Calculations on GaAlAsSb (#156) with PBE yield a volume of 27.0 A^3/atom.

With PET-MAD-S 1.6 (machine-learned potential), we obtain for ordered PbSe$_{0.5}$Te$_{0.5}$ (#166) a volume of 32.4 A^3/atom.

Calculations on 1T-SnSSe with PBE+D3(BJ) (remark: doubtful) yield a volume of 24.0 A^3/atom.

With WC, we obtain for Ni2PdSn (F-43m) a volume of 13.9 A^3/atom.

With PBEsol, we obtain for Ti$_2$HfCN$_2$ (#107) (-1.2% biaxial strain parallel to (001)) a volume of 10.1 A^3/atom.

Calculations on ordered Si$_{0.5}$Ge$_{0.5}$ (#146) with r2SCAN yield a volume of 19.4 A^3/atom.

With PBE, we obtain for Sc$_2$GaN$_3$ (#71) a volume of 11.0 A^3/atom.

Calculations on ordered Sn$_{0.5}$Ge$_{0.5}$Se (#31) with rVV10 yield a volume of 26.9 A^3/atom.

With vdW-DF-C09, we obtain for Pt2Se3Te (P3m1) a volume of 21.8 A^3/atom.

Calculations on InAlPAs (Pmm2) (+3% biaxial strain in the (001) plane) with PET-OMat-S (machine-learned potential) yield a volume of 25.5 A^3/atom.

With PBE+D3(BJ), we obtain for Zn$_6$S$_5$Se (#156) a volume of 19.9 A^3/atom.

With SevenNet-0 (machine-learned potential), we obtain for VTa$_2$NbO$_8$ (#35) a volume of 12.1 A^3/atom.

Calculations on ordered Hf$_{0.75}$Zr$_{0.25}$N (#12) with PBE yield a volume of 11.8 A^3/atom.

Experimentally, ZrN (Fm-3m) has a volume of 11.99 Å³/atom (diffraction). Calculations on rocksalt ZrN (#225) with r2SCAN yield a volume of 12.0 A^3/atom.

Calculations on ordered Hf$_{0.5}$Ti$_{0.5}$O$_2$ (#7) with SevenNet-l3i5 (machine-learned potential) yield a volume of 11.0 A^3/atom.

Measurements on SiZrO4 (I41/amd) find a volume of 10.94 Å³/atom (diffraction). Calculations on SiZrO$_4$ (#115) with SevenNet-0 (machine-learned potential) yield a volume of 10.5 A^3/atom.